DFT results

SrPdCl₆ (space group R3̄) was studied in DFT (LDA) (remark: without LO-TO splitting), where its highest phonon wavenumber at q = 0 (without LO–TO splitting) equals 351 1/cm.

Within SevenNet-l3i5 (machine-learned potential), Ti₃Cu₅ (space group P4/mmm) (remark: without LO-TO splitting) is found to have a highest phonon wavenumber at q = 0 (without LO–TO splitting) of 290 1/cm.

Within r²SCAN+D3(BJ), C4H6N2Te2Ge (space group Pmmn) (at 2 GPa) (remark: without LO-TO splitting) is found to have a highest phonon wavenumber at q = 0 (without LO–TO splitting) of 3167 1/cm.

Within rev-vdW-DF2, LiGeBiSe₃ (space group P3m1) (remark: without LO-TO splitting) is found to have a highest phonon wavenumber at q = 0 (without LO–TO splitting) of 243 1/cm.

AuCuPdSn (space group Ama2) was studied in PET-OMat-S (machine-learned potential) (remark: without LO-TO splitting), where its highest phonon wavenumber at q = 0 (without LO–TO splitting) equals 171 1/cm.

KHf₂PbO₆ (space group C2/c) was studied in MACE-MPA-0 (machine-learned potential) (remark: without LO-TO splitting), where its highest phonon wavenumber at q = 0 (without LO–TO splitting) equals 712 1/cm.

Ti₂Nb₂WRu₃ (space group P4mm) was studied in SevenNet-0 (machine-learned potential) (remark: without LO-TO splitting), where its highest phonon wavenumber at q = 0 (without LO–TO splitting) equals 250 1/cm.

CsRhSe₂ (space group R3̄m) was studied in DFT-PBEsol (remark: without LO-TO splitting), where its highest phonon wavenumber at q = 0 (without LO–TO splitting) equals 231 1/cm.

ScPt₅P (space group P4/mmm) was studied in DFT-HSE06 (remark: without LO-TO splitting), where its highest phonon wavenumber at q = 0 (without LO–TO splitting) equals 355 1/cm.

Within DFT-r2SCAN, CaLaSeS (space group P4mm) (remark: without LO-TO splitting) is found to have a highest phonon wavenumber at q = 0 (without LO–TO splitting) of 263 1/cm.

Within rev-vdW-DF2, LaFAt₂ (space group R3m) (remark: without LO-TO splitting) is found to have a highest phonon wavenumber at q = 0 (without LO–TO splitting) of 248 1/cm.

CO₂ (carbon dioxide) (space group Pnma) (at 4 gigapascals) was studied in r²SCAN+D3(BJ) (remark: without LO-TO splitting), where its highest phonon wavenumber at q = 0 (without LO–TO splitting) equals 2437 1/cm. As measured, CO2 (alpha-CO2 (cubic), Pa-3) has a highest zone-centre phonon of 2344 cm⁻¹ (film, 65 K, infrared transmission spectroscopy).

Within PET-OMat-S (machine-learned potential), RbCaSbCl₆ (space group P312) (remark: without LO-TO splitting) is found to have a highest phonon wavenumber at q = 0 (without LO–TO splitting) of 244 1/cm.

Within PET-OMAD-S+D3(BJ) (machine-learned potential), KSrAs (space group P4/nmm) (remark: without LO-TO splitting) is found to have a highest phonon wavenumber at q = 0 (without LO–TO splitting) of 170 1/cm.

TiMoCo₃Ga₃ (space group P4̄m2) was studied in PET-OMat-S (machine-learned potential) (remark: without LO-TO splitting), where its highest phonon wavenumber at q = 0 (without LO–TO splitting) equals 296 1/cm.

CaTl₂Bi₂ (space group P6₃/mmc) was studied in DFT-PBEsol (remark: without LO-TO splitting), where its highest phonon wavenumber at q = 0 (without LO–TO splitting) equals 144 1/cm.

MgB₂SiN₄ (space group I4̄2m) was studied in SevenNet-0 (machine-learned potential) (remark: without LO-TO splitting), where its highest phonon wavenumber at q = 0 (without LO–TO splitting) equals 953 1/cm.

Within DFT-PBEsol, ordered Al₀.₈Ga₀.₂Sb (space group I4̄) (remark: without LO-TO splitting) is found to have a highest phonon wavenumber at q = 0 (without LO–TO splitting) of 311 1/cm.

Within DFT-r2SCAN, Zr8Mo (space group I4/mmm) (remark: without LO-TO splitting) is found to have a highest phonon wavenumber at q = 0 (without LO–TO splitting) of 184 1/cm.

Within PET-OMat-S (machine-learned potential), Sn₃Ge₂Si₇ (space group Cm) (remark: without LO-TO splitting) is found to have a highest phonon wavenumber at q = 0 (without LO–TO splitting) of 454 1/cm.

Within DFT-PBEsol, ordered In₀.₅Al₀.₅P₀.₅Sb₀.₅ (space group P4̄m2) (remark: without LO-TO splitting) is found to have a highest phonon wavenumber at q = 0 (without LO–TO splitting) of 372 1/cm.

Within MACE-MPA-0 (machine-learned potential), Nb₂TiZr₂N₅ (space group R3m) (remark: without LO-TO splitting) is found to have a highest phonon wavenumber at q = 0 (without LO–TO splitting) of 491 1/cm.

Within r²SCAN+D3(BJ), C₆H₂F₄O₂ (space group P2₁/c) (remark: without LO-TO splitting) is found to have a highest phonon wavenumber at q = 0 (without LO–TO splitting) of 3447 1/cm.

Within PET-OMat-S (machine-learned potential), TiTcNiAl (space group F4̄3m) (remark: without LO-TO splitting) is found to have a highest phonon wavenumber at q = 0 (without LO–TO splitting) of 315 1/cm.

Within DFT-r2SCAN, In₂CF₂ (space group P3̄m1) (remark: without LO-TO splitting) is found to have a highest phonon wavenumber at q = 0 (without LO–TO splitting) of 467 1/cm.

Ti₃SiB (space group Cmcm) was studied in DFT-PBEsol (remark: without LO-TO splitting), where its highest phonon wavenumber at q = 0 (without LO–TO splitting) equals 633 1/cm.

VMoFe₂As₄ (space group Pm) was studied in PET-OMat-S (machine-learned potential) (remark: without LO-TO splitting), where its highest phonon wavenumber at q = 0 (without LO–TO splitting) equals 311 1/cm.

ordered Rb₁.₅K₀.₅CdPb (space group Pm) was studied in PET-OMAD-S (machine-learned potential) (remark: without LO-TO splitting), where its highest phonon wavenumber at q = 0 (without LO–TO splitting) equals 157 1/cm.

Within HSE12s, WPt₇ (space group Fm3̄m) (remark: without LO-TO splitting) is found to have a highest phonon wavenumber at q = 0 (without LO–TO splitting) of 201 1/cm.

Within PET-OMat-S+D3(BJ) (machine-learned potential), La2In2SeS5 (space group Cm) (remark: without LO-TO splitting) is found to have a highest phonon wavenumber at q = 0 (without LO–TO splitting) of 332 1/cm.

Within MACE-MPA-0 (machine-learned potential), FePd₃Ag (space group Cmcm) (remark: without LO-TO splitting) is found to have a highest phonon wavenumber at q = 0 (without LO–TO splitting) of 198 1/cm.

ordered Ba₁.₅Sr₀.₅RhO₄ (space group P3̄m1) was studied in MACE-MPA-0 (machine-learned potential) (remark: without LO-TO splitting), where its highest phonon wavenumber at q = 0 (without LO–TO splitting) equals 651 1/cm.